Simulation summary

With DFT (PBEsol), we obtain for HfZr3O8 (hafnium zirconium oxide) [Amm2] a d_max from O to its first coordination shell of 2.594 Å.

With DFT (PBE), we obtain for a sheet of HfPtSSe3 (+1% biaxial strain in its plane) (remark: doubtful) an ionization energy of 5.45 eV.

Calculations on ZrTiSi4 [F222] (-0.8% uniaxial strain along [010]) with PET-OMat-S (machine-learned potential) yield a strain energy of 0.747 meV/atom and an axial stress under uniaxial loading (tensile positive) of -1.865 GPa.

With HSE06@PBE, we obtain for Al1 B1 N2 [R3m] (-2% biaxial strain in the (0001) plane) a theoretical direct gap E_g,dir of 5.261 eV.

With CHGNet 0.3.0 (machine-learned potential), we obtain for Ti3Co3Si2Ge [P-6] (-2% biaxial strain in the (0001) plane) a volume of 13.2 Å³ per atom.

Calculations on C1 Na6 Se1 [P-6m2] with PET-MAD-S 1.6 (machine-learned potential) yield a formation energy per atom of 0.04 eV/atom.

Calculations on NaSrIn3P4 [P-43m] with DFT (PBEsol) yield a bulk modulus B_0 of 49 GPa.

Calculations on anti-K2NiF4-type Ca4Sb2O with LAK (remark: doubtful: it includes the strain energy of another functional's geometry) yield a formation energy per atom of -1.71 eV/atom.

With DFT-LDA, we obtain for SrBaHf2O6 (strontium barium hafnium oxide) [P4/mmm] (-1% uniaxial strain along [110]) a mean transverse normal strain of 0.275 %.

Calculations on WMo3S8 (tungsten molybdenum sulfide) [Imm2] with vdW-DF-C09 (remark: doubtful) yield a CBM effective mass of 0.57 m0.

With DFT (PBEsol), we obtain for a nanosheet of indium(I) iodide (InI) a CBM effective mass of 0.23 m0.

With DFT (PBEsol), we obtain for rock-salt lanthanum phosphide (-1.5% biaxial strain in the (001) plane) (remark: without LO-TO splitting) a highest Γ-point phonon frequency of 194 cm^-1.

Calculations on a nanosheet of Bi1 In2 Sb1 Te6 (+1% uniaxial strain along a shortest lattice vector) with MACE-MPA-0 (machine-learned potential) yield a strain energy of 0.458 meV/atom and a uniaxial stress (tension positive) of 0.446 N/m.

With r2SCAN meta-GGA, we obtain for Mo1 S1 Se1 [P3m1] a theoretical direct gap E_g,dir of 1.005 eV.

Calculations on HfTa2C3 (hafnium tantalum carbide) [P-3m1] (-1% uniaxial strain along [1-100]) with DFT (PBEsol) yield an a-axis length of 3.155 Å, a length of lattice vector c of 7.799 Å, a D_calc of 14.15 g/cc, a mean distance to the closest neighbouring atom of 2.227 Å, a shortest center-to-vertex distance in the Hf coordination polyhedron of 2.271 Å and a d_max from Hf to its first coordination shell of 2.280 Å.

Calculations on CaCo3Ir4O12 (calcium cobalt iridium oxide) [Im-3] with PBE+U yield a volume of 10.9 Å³ per atom.

Calculations on WC-type niobium nitride (at 9 GPa) with DFT (PBEsol) yield an a-axis length of 2.903 Å, a length of lattice vector c of 2.831 Å, a D_calc of 8.594 g/cc, a mean distance to the closest neighbouring atom of 2.194 Å, a shortest center-to-vertex distance in the N coordination polyhedron of 2.194 Å and a d_max from N to its first coordination shell of 2.194 Å. Experiment gives NbN (P-6m2) at ambient pressure a = 2.94, c = 2.79 Å (diffraction). Experiment gives NbN (fcc, Fm-3m) at ambient pressure a density of 8.47 g/cm³.

Calculations on ScTiN2 [P4/mmm] (at 10 GPa) with DFT (PBEsol) yield an electronic density of states near the Fermi level (within about 0.2 eV) of 0.273 states/eV per atom and a mean carrier speed at the Fermi energy of 6.885 10⁵ m/s.

Calculations on SrTiO3 [P4mm] with GW (G₀W₀@PBE) yield a theoretical direct gap E_g,dir of 3.701 eV. When SrTiO3 (cubic perovskite, Pm-3m) is measured, the smallest direct gap is 3.77 eV (single crystal, 300 K, spectroscopic ellipsometry).

Calculations on CoPtSi2 (cobalt platinum silicide) [Pmc21] (+0.75% biaxial strain in the (001) plane) with optB88-vdW yield an electronic density of states near the Fermi level (within about 0.2 eV) of 0.217 states/eV per atom.

With HSE06@PBE, we obtain for InAl3As4 (indium aluminum arsenide) [Amm2] (on the lattice of GaAl3As4) a theoretical bandgap energy of 1.80 eV.

With DFT (PBEsol), we obtain for BaSrZr2O6 (barium strontium zirconium oxide) [Cmmm] a formation energy per atom of -3.38 eV/atom.

Calculations on a nanosheet of Al2 S1 Se1 with r2SCAN meta-GGA yield a directional harmonic mean hole mass ⟨1/m_h*⟩⁻¹ of 2.603 m0.

With MACE-MPA-0 (machine-learned potential), we obtain for Ga3AlO6 (gallium aluminum oxide) [R-3] an energy relative to the ordered R3 structure of 4.075 meV/atom.

Calculations on CdHgTe2 [P3m1] (+2% biaxial strain in the (0001) plane, other dimensions held) with DFT (PBEsol) yield a theoretical bandgap energy of 0.00 eV.

Calculations on PtNi3Si4 (platinum nickel silicide) [Pm] (-0.75% biaxial strain in the (001) plane) with SevenNet-l3i5 (machine-learned potential) yield a strain energy of 0.863 meV/atom and a mean in-plane stress σ_∥ (positive = tensile) of -1.454 GPa.

Calculations on a nanosheet of Mo1 S7 Te1 W3 (-2.4% biaxial strain in its plane) with r2SCAN meta-GGA (remark: doubtful) yield a CBM effective mass of 0.73 m0.

Calculations on Mg5Zn2S7 (magnesium zinc sulfide) [Immm] with vdW-DF-cx yield a volume of 17.6 Å³ per atom.

Calculations on Nd2AlGaO6 (neodymium aluminum gallium oxide) [R-3] with PW91 yield a net magnetization of 0.60 μB/atom.

With DFT (PBE), we obtain for Cu3FeSb2 (copper iron antimonide) [P4mm] a net magnetization of 0.46 μB/atom.

Calculations on the W-Mo compound WMo6 [R-3] (-3% biaxial strain in the (0001) plane) with MACE-MPA-0 (machine-learned potential) yield a strain energy of 41.50 meV/atom and a mean in-plane stress σ_∥ (positive = tensile) of -15.22 GPa.

With r2SCAN meta-GGA, we obtain for CdHgSeTe [R3m] (+1% uniaxial strain along [0001]) a theoretical bandgap energy of 0.00 eV.